Simulation summary

scheelite LLF was studied in r²SCAN, where its lattice parameter a equals 5.110 Å and its unit-cell edge length c equals 10.509 Å. As measured, it has a = 5.132, c = 10.59 Å (scheelite type).

Within LDA, Bi2 Ga4 O9 (Pbam) is found to have a lattice parameter a of 7.796 Å, a unit cell dimension b of 8.248 Å and a unit-cell edge length c of 5.857 Å. In experiments on Bi2 Ga4 O9 (Pbam), a = 7.934, b = 8.301, c = 5.903 Å (four-circle X-ray diffraction, on the paper's own axes).

alpha-beryllium chloride was studied in revPBE (remark: it relaxed far from the starting structure), where its lattice parameter a equals 7.216 Å, its unit cell dimension b equals 12.853 Å and its unit-cell edge length c equals 5.302 Å. Measurements on BeCl2 (Ibam) find a = 5.285, b = 9.807, c = 5.227 Å (diffraction, on the paper's own axes).

Within B3LYP, B15 Na1 (Imma) is found to have a lattice parameter a of 5.847 Å, a unit cell dimension b of 10.262 Å and a unit-cell edge length c of 8.464 Å. Experiment gives B15 Na1 (Imma) a = 5.847, b = 10.298, c = 8.415 Å (diffraction, on the paper's own axes).